Nb2Fe (space group P42/mnm)
functional: DFT (r2SCAN)
lowest optical phonon frequency at Γ: 67 cm^-1
maximum zone-center phonon frequency without the nonanalytic correction: 283 cm^-1

MnScF7 (space group Imma)
functional: r²SCAN+U
max. atomic moment: 2.40 Bohr magnetons
saturation magnetisation μ_0M_s: 0.00 T
min(E_non-FM) − EFM: -1 meV per magnetic atom

sodium niobate (NaNbO3) (space group I4/m)
functional: DFT (r2SCAN)
net magnetic moment μ: 0.0 Bohr magnetons per atom

BaCr5Fe3 (space group Amm2)
functional: DFT (r2SCAN)
theoretical density: 5.64 g/cm³
decomposition energy ΔEd (compound minus competing phases): 292 meV atom⁻¹
cohesive energy Ec: 3.43 eV/atom
DOS at the Fermi level: 0.60 per eV per atom

AgAuRu2Se5 (space group Pca21)
functional: r²SCAN+rVV10
volume: 18 Å^3/atom

Sc3Cu5 (space group C2/c), treated as non-magnetic
functional: DFT (r2SCAN)
volume: 15 Å^3/atom

Mo3Bi (space group Pmma)
functional: r²SCAN+rVV10
theoretical density: 10.30 g/cm³
decomposition energy ΔEd (compound minus competing phases): 42 meV atom⁻¹
cohesive energy Ec: 5.10 eV/atom
DOS at the Fermi level: 0.53 per eV per atom

BaSrYNbO6 (space group F-43m)
functional: hybrid DFT (HSE06)
calculated bandgap: 4.5 eV

cadmium gallium telluride (CdGa2Te4) (space group P-421m)
functional: DFT (r2SCAN)
net magnetic moment μ: 0.0 Bohr magnetons per atom

CaBi(AsO4)Cl2 (space group P-1)
functional: r²SCAN+rVV10
net magnetic moment μ: 0.0 Bohr magnetons per atom

GdNi3O6 (space group C2/m)
functional: r²SCAN+U
formation energy per atom: -1.6 eV/atom

Ag3Ge2 (space group Cmcm)
functional: DFT (r2SCAN)
theoretical density: 7.69 g/cm³
decomposition energy ΔEd (compound minus competing phases): 258 meV atom⁻¹
cohesive energy Ec: 3.02 eV/atom
DOS at the Fermi level: 0.32 per eV per atom

FeGa3 (space group P2/c)
functional: DFT (r2SCAN)
volume: 17 Å^3/atom
experimental value: FeGa3 (P42/mnm): volume 16.12 Å³/atom (diffraction)

Cu3VS3 (space group Cmm2)
functional: r²SCAN+rVV10
calculated bandgap: 0.0 eV

Pt2Ge3 (space group P63/mmc), treated as non-magnetic
functional: DFT (r2SCAN)
volume: 18 Å^3/atom

Na2NiAlO4 (space group Imma)
functional: hybrid DFT (HSE06)
calculated Eg (direct): 2.20 eV